## orthorhombic HMnOCl in Cmc2₁
r2SCAN results
largest spin moment on one atom: 4.382 μB

## CuPtF6 in P-1
PBEsol results
largest spin moment on one atom: 0.652 μB

## monoclinic CuC₄N₂H₄Cl₂ in C2/m, atomically thin sheet, 3 monolayers
LDA results
largest spin moment on one atom: 0.469 μB

## Sc2CoSnO6 in R3
r2SCAN+rVV10 results
largest spin moment on one atom: 2.629 μB

## quadruple perovskite CaCu3Mn4O12 in Im-3
r2SCAN+rVV10 results
largest spin moment on one atom: 2.691 μB

## rhombohedral sodium uranium iodide Na₂UI₆ in R3̄, atomically thin sheet, 1-layer slab
HSEsol results
largest spin moment on one atom: 2.052 μB

## orthorhombic Mn-Co-Ga compound MnCo₃Ga₂ (010) surface in Cmmm, t_film = 11.9 Å
HSE06 results
largest spin moment on one atom: 3.549 μB

## MgMnCr4Se8 in F-43m
r2SCAN results
largest spin moment on one atom: 4.378 μB

## spinel nickel germanate
rMS-RPBEl results
largest spin moment on one atom: 1.646 μB
experiment: ordered moment 2.2 μB (cubic, for Ni, 4.2 K)

## trigonal RuKTeO₆ (112̄0) surface in P312, t_film = 10.4 Å
r2SCAN results
remark: not the ground state
largest spin moment on one atom: 1.700 μB

## orthorhombic CuGeO3 in Pmma
SCAN+rVV10 results
remark: not the ground state
largest spin moment on one atom: 0.708 μB

## fergusonite gadolinium tantalate in C2/c
r2SCAN+SOC results
largest spin moment on one atom: 6.699 μB
largest orbital moment on one atom, in size: 0.007 μB

## tetragonal AmOCl (americium oxychloride) in P4/nmm, (101) surface plane, t_film = 6.8 Å
HSE06 results
largest spin moment on one atom: 5.339 μB

## triclinic lithium lanthanum titanium oxide LiLa₄Ti₃O₁₂ in P1̄, neutral La-on-Ti antisite defect (LaTi) (site 2 of 3), 40-atom simulation cell
HSE06 results
largest spin moment on one atom: 0.203 μB

## Sr2GdO4 in Pbam, (100) surface, 12.2 Å film
HSE06 results
largest spin moment on one atom: 6.837 μB

## paratellurite (tellurium dioxide), W incorporated on the Te sublattice (WTe), 1/8 substitution
r2SCAN+rVV10 results
remark: doubtful: differences from other cells or methods may come from unequal k-meshes, smearings or other settings
largest spin moment on one atom: 1.010 μB

## monoclinic calcium manganese bromide Ca₂MnBr₆ in C2/m
optPBE-vdW results
largest spin moment on one atom: 4.419 μB

## Ti2IrO5 in C2/m, (001) surface, 9.7 Å film
vdW-DF2 results
largest spin moment on one atom: 0.725 μB

## NiTa2O6 in P42/mnm
PBEsol+SOC results
largest spin moment on one atom: 1.542 μB
largest orbital moment on one atom, in size: 0.151 μB
experiment: ordered moment 1.6 μB (for Ni, 1.5 K, neutron powder diffraction)

## cubic Cs₂OsCl₆ (caesium hexachloroosmate) in Fm3̄m, (110) surface plane, t_film = 10.8 Å
TASK results
largest spin moment on one atom: 1.715 μB

## Zn2Cr3O8 in C2/m
HSE06 results
largest spin moment on one atom: 1.865 μB

## monoclinic chromium gold selenide CrAuSe₄ in P2/m
r2SCAN results
largest spin moment on one atom: 2.992 μB

## monoclinic potassium vanadium bromide K₂VBr₆ (110) surface in C2/m, t_film = 11.7 Å
r2SCAN+SOC results
largest spin moment on one atom: 1.097 μB
largest orbital moment on one atom, in size: 0.016 μB

## monoclinic europium tin fluoride EuSnF₇ in P2₁
PBEsol+SOC results
largest spin moment on one atom: 5.867 μB
largest orbital moment on one atom, in size: 1.628 μB

## rhombohedral magnesium cobalt oxide MgCoO₃ in R3̄
r2SCAN results
largest spin moment on one atom: 0.704 μB

## monoclinic CrPS₃Te in C2/m, atomically thin sheet, 2 monolayers
r2SCAN+rVV10 results
largest spin moment on one atom: 2.889 μB

## rhombohedral Fe₂BaP₂O₈ in R3̄, Ge incorporated on the P sublattice (GeP), 1/8 substitution
r2SCAN+rVV10 results
remark: doubtful: the run may have ended in a false, metastable or unconverged electronic or spin state
largest spin moment on one atom: 3.635 μB

## CsCrSe2 in R-3m, (11-20) surface, 9.6 Å film
EV93 results
largest spin moment on one atom: 3.161 μB

## Rb2NaErF6 in Fm-3m
HLE16 results
largest spin moment on one atom: 2.582 μB

## In2CrAlO6 in R3
PBEsol results
largest spin moment on one atom: 2.495 μB

## LaVO₃ (lanthanum vanadite), slab model of the (100) surface, ca. 8 Å thick
HSE06 results
remark: not the ground state
largest spin moment on one atom: 1.605 μB

## trigonal vanadium tungsten molybdenum telluride V₂WMoTe₈ in P3m1, neutral Mo monovacancy (v(Mo)), 48-atom simulation cell
r2SCAN+rVV10 results
largest spin moment on one atom: 1.248 μB